TaNbC [P3m1], v_{Ta} (q = 0), 27 atoms per supercell
functional: r²SCAN
density of states within about 0.4 eV of the Fermi level: 0.421 states/eV per atom

Nb3CN2 [C2/m]
functional: PET-OMat-S (machine-learned potential)
bulk modulus: 281 GPa

PtNiAl2 [Pmn21]
functional: GGA-PBE
volume: 14.1 Å³ per atom

Na3ClI2 [P-3m1], (11-20) surface plane, 8.8 Å thin film
functional: rVV10
remark: doubtful: it includes the strain energy of another functional's geometry
surface energy: 0.31 J/m²

Zr2Ir [I4/mcm], Nb_{Zr}, 1 out of 16
functional: GGA-PBE
density of states within about 0.4 eV of the Fermi level: 1.090 states/eV per atom

Ti5CP4 [C2/m], neutral P vacancy (site 1 of 2), 30-atom cell
functional: GGA-PBEsol
mean outward shift of the defect site's first shell of neighbours: 0.120 Å
largest shift of a host atom: 0.144 Å

Al4TeSeS2 [P3m1], Zn substituting for Al (site 3 of 4), 1 in 16
functional: PBE+D3(BJ)
substitution energy: 0.30 eV

ZrSSe [P3m1], two-dimensional (2D) nanosheet, 2 monolayers
functional: DFT-LDA
remark: doubtful
electron affinity: 5.49 eV

Ge5SiN8 [I-4]
functional: r²SCAN
lattice constant a: 6.770 Å
lattice constant c: 6.713 Å

Al2TeSe, two-dimensional (2D) nanosheet
functional: GGA-PBEsol
remark: doubtful
ionization potential: 5.20 eV

dhcp Ag, (0001) surface plane, 7.0 Å thin film
functional: PBE+D3(BJ)
remark: doubtful: the k-mesh, or the interpolation on it, may be too coarse
work function: 4.50 eV
experiment: Ag (fcc, Fm-3m): work function 4.31 eV (thermionic)

HfNb3N4 [Imm2], (100) surface, 6.0 Å film
functional: GGA-PBE
density of states within about 0.2 eV of the Fermi level: 0.588 states/eV per atom

Si2CGe [P3m1], (11-20) surface plane, 8.7 Å thin film
functional: GGA-PBEsol
surface energy: 0.83 J/m²

LaSbTe [P4/nmm], (101) surface plane, 7.9 Å thin film
functional: GGA-PBEsol
electron affinity: 4.70 eV

YHg [Pm-3m], (110) surface plane, 10.4 Å thin film
functional: GGA-PBEsol
surface energy: 1.04 J/m²

BiSbTe3 [R3m], two-dimensional (2D) nanosheet, 3 monolayers
functional: optB86b-vdW
remark: doubtful
ionization potential: 4.85 eV

Mg2CdZnTe4 [P3m1], neutral Cd vacancy, 32-atom cell, from the pure elements
functional: WC
remark: doubtful: it includes the strain energy of another functional's geometry
formation energy: 2.27 eV

La4SeSO12 [C2]
functional: r²SCAN+rVV10
remark: doubtful: it includes the strain energy of another functional's geometry
energy of mixing from La2SO6 and La2SeO6 in the C2/c structure: 2.444 meV/atom

GaAlP2 [P3m1], (11-20) surface plane, 7.8 Å thin film
functional: GGA-PBE
electron affinity: 3.92 eV

PbSiGe2 [R3m], Sb substituting for Ge (next to 1 Pb and 3 Si), 1 in 14
functional: r²SCAN+SOC
density of states within about 0.4 eV of the Fermi level: 0.181 states/eV per atom

ZrNiSi2 [Pmn21], (010) surface, 11.3 Å film
functional: revPBE
work function: 3.11 eV

2H-WSSe [P6_3mc], two-dimensional (2D) nanosheet, 1L nanosheet
functional: rev-vdW-DF2
theoretical smallest direct gap: 1.772 eV
experiment: WSSe (alloy, P63/mmc): optical gap 1.77 eV (1 layer, micro-photoluminescence peak)

InCl [Cmcm], (001) surface, 20.3 Å film
functional: GGA-PBEsol
ionization potential: 4.90 eV

Na2LiS3 [Amm2]
functional: r²SCAN
remark: doubtful: it includes the strain energy of another functional's geometry
energy of mixing from NaS and LiS in the P-62m structure: 33.60 meV/atom